Simulation summary

Al2NP (P-6m2) was studied in PBE+D3(BJ) (remark: without LO-TO splitting), where its ω$_{max}$(Γ) equals 742 cm-1.
CHfN$_{3}$Ti$_{3}$ (Amm2, orthorhombic) was studied in PET-OMat-S (machine-learned potential), where its heat of formation equals -1.6 eV/atom.
SbSn (P6/mmm, hexagonal) was studied in GGA-PBEsol, where its mean atomic volume equals 27 Å³/atom. In experiments on SbSn (Fm-3m), the volume is 28.79 Å³/atom (diffraction).
Within LDA, InN$_{2}$Y (R-3m, rhombohedral) is found to have a hole effective mass m$_{h}$* harmonically averaged over directions of 0.602 mₑ, a modulus of rigidity (Hill average) of 91.18 GPa, a Young's modulus (Voigt–Reuss–Hill average) of 235.0 GPa, an elastic stiffness coefficient c$_{11}$ of 349.9 GPa and an elastic stiffness coefficient c$_{12}$ of 119.3 GPa.